Calculated properties

formula & space group & case & measured & functional & remark & result \\
\hline
TiSi₅C₆ & P3m1 & - & - & PET-OMAD-S (machine-learned potential) & - & ΔE_f -0.2 eV/atom \\
cubic barium titanate & - & (001) biaxial strain, ε = +1.6% & - & PBE & - & strain energy per atom 5.765 meV per atom; avg. in-plane stress (+ = tension) 4.578 GPa \\
MgCoO₂ & Pmn2₁ & (010) biaxial strain, ε = +1% & - & PBEsol & doubtful: the gap is so narrow that the bands may be crossed or inverted & calculated band gap 0.0 eV \\
Ga₂AlN₃ & P3m1 & sheared by +4.5% between the [11̄00] and [0001] axes & - & PBE & - & CBM effective mass 0.19 mₑ \\
D022 tantalum trialuminide & - & +1% uniaxial deformation along [110] & unstrained TaAl3 (I4/mmm): volume 15.75 Å³/atom (293 K, diffraction) & PET-OMat-S (machine-learned potential) & - & mean atomic volume 16 Å^3/atom \\
BaSnTe₂ & R3̄m & using the BaHgTe₂ cell parameters & - & GLLB-SC & - & calculated band gap 1.9 eV \\
Sb₂Te₃ (antimony telluride) & R3̄m & - & - & r2SCAN+rVV10 & - & minimum optical phonon frequency ω_min at the Γ point (imaginary modes negative) 47.73 cm-1 \\
vacancy-ordered double perovskite cesium hexachloroplatinate & - & - & highest zone-centre phonon 335 cm⁻¹ (powder, Raman) & PBEsol & without LO-TO splitting & ω_max(Γ) 334 cm-1 \\